First-principles data

## VReSi4 in C2/m
PBE results
volume: 13.0 Å³ per atom

## ThReB4 in Cmmm
PET-OMat-S (machine-learned potential) results
volume: 11.2 Å³ per atom

## TaNbW12 in Cmmm
AM05 results
volume: 15.7 Å³ per atom

## diamond cubic Si in Fd-3m
optB88-vdW results
volume: 20.4 Å³ per atom
lab value: volume 20.02 Å³/atom (300 K, diffraction)